DFT results

Crystal	Space group	Case	Functional	Remark	Result	experiment
ScBiAl₂O₆	I4̄2m, #121	pressurized to 10 GPa	SevenNet-0 (machine-learned potential)	-	atomic volume 9.8 Å^3/atom	-
LiBiWO₆	Imma, #74	constrained to the LiSbWO₆ lattice	r²SCAN	-	average nearest-neighbor distance ⟨d_NN⟩ 1.976 Å; Bi-site bond length averaged over the 6 nearest neighbours 2.064 Å	-
InAlO3	R-3c	-	r²SCAN	-	atomic volume 9.9 Å^3/atom	-
BaCa₂F₆	P3̄m1, #164	-	PBEsol	-	electron band mass 0.52 mₑ	-
thiospinel Sc₂MnS₄	-	-	AM05+U	-	largest atomic spin magnetic moment 4.520 Bohr magnetons	ordered moment 5.27 μB (cubic spinel, single crystal, for Mn, 1.38 K, single-crystal neutron diffraction refinement)
GdLuBr₆	-	free-standing 2D crystal	PBE	-	average nearest-neighbor distance ⟨d_NN⟩ 2.770 Å; thickness d from the bottommost to the topmost atom 3.209 Å; a-axis lattice constant 7.218 Å; Lu-site bond length averaged over the 6 nearest neighbours 2.759 Å	-
ZrS₂ (zirconium disulfide)	I4₁/amd, #141	-	PET-MAD-S 1.6+D3(BJ) (machine-learned potential)	-	energy per atom referenced to the P42/nmc structure -101.0 meV per atom	-
PdAuAgSn	R3̄m, #166	-	PBE	-	average DOS within approximately ±0.2 eV of the Fermi level 0.333 states/eV per atom	-
AgNaHI	P4mm, #99	constrained to the KNaHI lattice	PBE	-	average nearest-neighbor distance ⟨d_NN⟩ 2.492 Å; Ag-site bond length averaged over the 4 nearest neighbours 2.978 Å	-
NbOS	Pmn2₁, #31	-	MACE-MPA-0 (machine-learned potential)	without LO-TO splitting	highest phonon wavenumber at q = 0 (without LO–TO splitting) 385 cm⁻¹	-
CaLaAlO4	I4mm	-	r²SCAN+rVV10	-	calculated energy band gap 3.41 eV	-
γ-triphosphorus pentanitride	Imm2, #44	(001)-plane biaxial strain: -1.2%	PBEsol	-	a-axis lattice constant 2.587 Å; b 12.76 Å; length of lattice vector c 4.427 Å; density 3.704 g/cm³; average nearest-neighbor distance ⟨d_NN⟩ 1.665 Å; minimum distance from N to its nearest neighbors 1.576 Å	P3N5 (Imm2): a = 2.617 Å (powder, synchrotron XRD, on the paper's own axes); unstrained P3N5 (γ, Imm2): density 3.65 g/cm³
β-quartz silica	-	uniaxially strained by +2.4% along [11̄00], zero transverse strain	non-SCC DFTB (tight binding)	-	strain-induced change in total energy 4.853 meV per atom; uniaxial stress (tension positive) 4.984 GPa	-
AuBr	P42/ncm	-1.5% uniaxial strain along [100]	PBE+D3(BJ)	-	electron band mass 0.67 mₑ	-
YIn₄N₅	I4/m, #87	-	PET-OMAD-S (machine-learned potential)	without LO-TO splitting	highest phonon wavenumber at q = 0 (without LO–TO splitting) 528 cm⁻¹	-
Cs6OCl4	R-3c	-	MACE-MPA-0 (machine-learned potential)	-	atomic volume 40.8 Å^3/atom	volume 38.18 Å³/atom (diffraction)
NiPdSi₂	P2₁, #4	-	PET-OMat-S (machine-learned potential)	-	atomic volume 13.0 Å^3/atom	-
In2GaAs3	P3m1	-	HSEsol	-	calculated energy band gap 0.29 eV	-
Ga₃AlO₆	Cm, #8	uniaxial strain ε = -2% along [010]	LDA	-	calculated energy band gap 2.70 eV	Al0.5Ga1.5O3 (alloy, monoclinic beta, C2/m): band gap 5.15 eV (film, XPS energy loss onset)
Hg2WO4	C2/c	-	PBE0@PBE	-	calculated minimum direct band gap 3.474 eV	-
Zr₂S₃Se	R3m, #160	-	PBE+D3(BJ)	-	density 4.441 g/cm³; average nearest-neighbor distance ⟨d_NN⟩ 2.596 Å; a-axis lattice constant 3.567 Å; length of lattice vector c 36.42 Å; Zr-site bond length averaged over the 6 nearest neighbours 2.609 Å	-
CaMgF₄	P4/mmm, #123	(100)-plane biaxial strain: -1%	PBE0@PBE	-	calculated energy band gap 9.20 eV	-
RuPtNi2Si4	Pm	-	PET-MAD-S 1.6 (machine-learned potential)	-	atomic volume 13.2 Å^3/atom	-
CoNi₃Si₈	Cmmm, #65	uniaxial strain ε = +1.5% along [001]	MACE-MPA-0 (machine-learned potential)	-	strain-induced change in total energy 1.523 meV per atom; uniaxial stress (tension positive) 2.447 GPa	-